Calculated properties

compound & space group & system & functional & calculated band gap [eV] & measured \\
\hline
ScAl3N4 & P3m1 & on the lattice of GaAl3N4 & PBE0 & 5.06 & - \\
BeZnSeTe & R3m & - & DFT-LDA & 1.37 & - \\
B1 strontium sulphide & - & - & GW (G₀W₀@LDA) & 4.05 & band gap = 4.3 eV (face-centred cubic) \\
zinc(II) selenide (ZnSe) & - & +1% uniaxial strain along [001] & DFT-LDA & 1.07 & unstrained ZnSe (cubic, F-43m): band gap = 2.67 eV (300 K) \\
zinc-blende aluminium phosphide & F$\bar{4}$3m & -2% biaxial strain in the (001) plane & DFT (PBEsol) & 1.27 & unstrained AlP (zincblende, F-43m): band gap = 2.45 eV (298 K, indirect) \\
half-Heusler lithium zinc phosphide & - & - & DFT (r2SCAN) & 1.59 & band gap = 2.04 eV (optical measurement at room temperature) \\
zinc(II) oxide (ZnO) & F$\bar{4}$3m & at 5 GPa & WC & 0.65 & ZnO (zinc blende, F-43m) at ambient pressure: band gap = 3.27 eV \\
otavite (cadmium(II) carbonate) & - & +1.5% uniaxial strain along [0001] & DFT (PBEsol) & 2.73 & - \\